Simulation summary

## Al4Zr2C5 in R-3m, -1.5% biaxial strain in the (10-10) plane
MACE-MPA-0 (machine-learned potential) results
volume: 11.9 Å³/atom
expt.: unstrained Al4Zr2C5 (R3m): volume = 11.86 Å³/atom (diffraction)

## SnF4 in C2/c, at 4 GPa
r²SCAN+D3(BJ) results
volume: 10.7 Å³/atom
expt.: SnF4 (I4/mmm) at ambient pressure: volume = 13.01 Å³/atom (diffraction)